Computed values

Formula; Symmetry; System; expt.; Method; Remark; Result
CoNi2Ru; P3m1; -; -; DFT (PBEsol); -; "density 10.19 g/cm³; mean distance to the nearest neighbour 2.456 Å; lattice constant a 2.557 Å; lattice constant c 7.982 Å; mean distance from the Ru site to its 12 nearest neighbours 2.536 Å"
Au; Fm-3m; at 5 GPa; Au (Fm-3m) at ambient pressure: volume 16.96 Å³/atom (diffraction); DFT-LDA; -; volume 16 Å³ per atom
beta-LiPb; -; -; -; r2SCAN meta-GGA; -; "density of states within about 0.2 eV of the Fermi level 0.327 states/eV per atom; mean Fermi velocity 14.81 10⁵ m/s"
GeSiO4; Pmn21; -; -; GW (G0W0@PBE); -; calculated band gap 5.4 eV
cubic SrHfO3; Pm-3m; -; -; DFT (PBE); -; lowest optical phonon at the zone centre (negative if imaginary) -37.23 cm⁻¹
AlGaSb2; P-4m2; -; -; HSE06@PBE; -; calculated smallest direct gap 0.924 eV
GeSSe; P3m1; -; -; PET-MAD-S 1.6+D3(BJ) (machine-learned potential); without LO-TO splitting; top optical phonon 364 cm⁻¹
TiCu2Al; P4mm; -; TiCu2Al (Fm-3m): volume 13.66 Å³/atom (diffraction); EAM (force field); doubtful: it relaxed to a cell whose proportions differ from the given one's by over 8%; volume 15 Å³ per atom
TiTaNbN3; P3m1; at 20 GPa; -; PET-OMAD-S (machine-learned potential); -; volume 10 Å³ per atom
La2FeScO6; P4/mmm; at 3 GPa; -; DFT (PBEsol); -; net moment 0.2 μB per atom
In2PAs; P3m1; -; -; DFT-LDA; doubtful; "shear modulus (Hill average) 26.15 GPa; Young's modulus (Hill average) 68.56 GPa; elastic constant C11 100.8 GPa; elastic constant C12 51.91 GPa; elastic constant C13 32.53 GPa; elastic constant C33 109.5 GPa"
SnGeTe2; Cm; -1.5% biaxial strain in the (100) plane; -; DFT-LDA; -; "lattice constant a 7.518 Å; lattice constant b 4.212 Å; lattice constant c 7.372 Å; density 6.712 g/cm³; mean distance to the nearest neighbour 2.893 Å; longest distance from Te to its first shell of neighbours 3.179 Å"
Au4SnSb; R3; at 8 GPa; -; DFT (PBE); -; volume 20 Å³ per atom
Mg14AlSb; P-6m2; -3.6% biaxial strain in the (10-10) plane, other dimensions held; -; DFT (PBE); doubtful; "density of states within about 0.4 eV of the Fermi level 0.371 states/eV per atom; energy relative to the unstrained cell 18.70 meV/atom"
MoReS4; Cm; -; -; DFT (PBE); doubtful: it includes the strain energy of another functional's geometry; energy of formation -0.6 eV per atom
MgY2Ge2; P4/mbm; +1.5% biaxial strain in the (100) plane; -; DFT (PBEsol); -; "density of states within about 0.2 eV of the Fermi level 0.309 states/eV per atom; energy relative to the unstrained cell 4.516 meV/atom; mean in-plane stress, positive in tension 2.219 GPa"